Simulation summary

Q: What does r2SCAN+rVV10 give for C7H3Br2NO5 (space group P21/c)?
A: The cell volume per atom is 12.4 A^3/atom.

Task: estimate the r2SCAN+rVV10 result for HgPrRbTe₃ (space group No. 63).
Answer: cell volume per atom 36.4 A^3/atom

Q: What does r²SCAN give for LaPt₂SbSn (space group No. 129)?
A: The cell volume per atom is 22.7 A^3/atom.

Task: estimate the r²SCAN result for CrV₅ (space group No. 65).
Answer: cell volume per atom 12.9 A^3/atom

Q: What does r²SCAN give for Mg3FeRh4 (space group Pmmm)?
A: The cell volume per atom is 14.3 A^3/atom.

Task: estimate the r2SCAN+rVV10 result for C₄H₆CdO₆ (space group No. 2).
Answer: cell volume per atom 9.6 A^3/atom

Q: What does r2SCAN+rVV10 give for La₂OSe₂ (space group No. 36)?
A: The cell volume per atom is 25.0 A^3/atom.

Q: What does r²SCAN give for Bi₂Pd₈Zn (space group No. 12)?
A: The cell volume per atom is 16.8 A^3/atom.

Experiment gives MgSe4SnSr (Fdd2) a volume of 28.47 Å³/atom (293 K, diffraction).
Q: What does r2SCAN+rVV10 give for MgSe₄SnSr (space group No. 43)?
A: The cell volume per atom is 28.6 A^3/atom.

In the lab, Al4CoU (P-62m) shows a volume of 16.61 Å³/atom (293 K, diffraction).
Task: estimate the r²SCAN result for Al₄CoU (space group No. 189).
Answer: cell volume per atom 16.5 A^3/atom

Q: What does r²SCAN give for CoIrNi₂ (space group No. 8)?
A: The cell volume per atom is 11.7 A^3/atom.

Task: estimate the r²SCAN result for Mg₅SnY₆ (space group No. 65).
Answer: cell volume per atom 27.2 A^3/atom

Task: estimate the r2SCAN+rVV10 result for Mg₃Rb₂S₄ (space group No. 72).
Answer: cell volume per atom 25.9 A^3/atom

Q: What does r²SCAN give for CoNiB (space group Fmmm)?
A: The cell volume per atom is 8.6 A^3/atom.

In experiments on Bi2IO4Tb (P4/mmm), the volume is 18.33 Å³/atom (diffraction).
Task: estimate the r²SCAN result for Bi₂IO₄Tb (space group No. 123).
Answer: cell volume per atom 18.6 A^3/atom

Task: estimate the r²SCAN result for AsCdKO₄ (space group No. 148).
Answer: cell volume per atom 17.0 A^3/atom

Task: estimate the r²SCAN result for SrZn2P2 (space group I4/mmm).
Answer: cell volume per atom 20.0 A^3/atom

Task: estimate the r2SCAN+rVV10 result for AuBiS₂ (space group No. 1).
Answer: cell volume per atom 26.9 A^3/atom

Q: What does r²SCAN give for BLaO₅Te (space group No. 61)?
A: The cell volume per atom is 13.7 A^3/atom.

Task: estimate the r²SCAN result for CuScSi₂ (space group No. 63).
Answer: cell volume per atom 15.3 A^3/atom

In experiments on C2H12N2O7P2 (P-1), the volume is 8.93 Å³/atom (diffraction).
Task: estimate the r2SCAN+rVV10 result for C₂H₁₂N₂O₇P₂ (space group No. 2).
Answer: cell volume per atom 8.6 A^3/atom

Q: What does r²SCAN give for AsMo₂S₂ (space group No. 11)?
A: The cell volume per atom is 17.2 A^3/atom.

Task: estimate the r²SCAN result for AgBi₂FS₃ (space group No. 11).
Answer: cell volume per atom 21.8 A^3/atom

Task: estimate the r²SCAN result for O₈Pb₅Te (space group No. 14).
Answer: cell volume per atom 17.4 A^3/atom